Computed values

- orthorhombic Hf₂ZrC₃ in Cmcm: PET-OMat-S (machine-learned potential) volume 12.7 Å³/atom
- hexagonal LaPt₃B in P6/mmm: MACE-MPA-0 (machine-learned potential) volume 17.2 Å³/atom
- AgIn in P-6m2, +2% biaxial strain in the (11-20) plane: MACE-MPA-0 (machine-learned potential) volume 21.5 Å³/atom
- monoclinic InGaAlN₃ in Cm: DFT (PBE) volume 12.7 Å³/atom
- orthorhombic TiSiO₄ in Cmmm: r2SCAN meta-GGA volume 9.1 Å³/atom
- Al, +2% biaxial strain in the (001) plane: DFT (PBEsol) volume 16.6 Å³/atom [expt.: unstrained Al (Fm-3m): volume = 16.41 Å³/atom (diffraction)]
- w-BN in P63mc: RPBE volume 6.0 Å³/atom [expt.: BN (F-43m): volume = 5.91 Å³/atom (diffraction)]
- Hg3S2Se in P3m1: Stillinger-Weber (force field) volume 26.1 Å³/atom
- monoclinic TiVO₄ in Pc, +1.5% biaxial strain in the (001) plane: PET-OMat-S (machine-learned potential) volume 10.8 Å³/atom
- NaBiSe2 in R-3m: r2SCAN meta-GGA volume 26.9 Å³/atom
- WTeMo2O12 in I4mm, +3% biaxial strain in the (001) plane: SevenNet-l3i5 (machine-learned potential) volume 15.1 Å³/atom
- rhombohedral Ga₄AlP₄As in R3m: DFT (PBEsol) volume 20.7 Å³/atom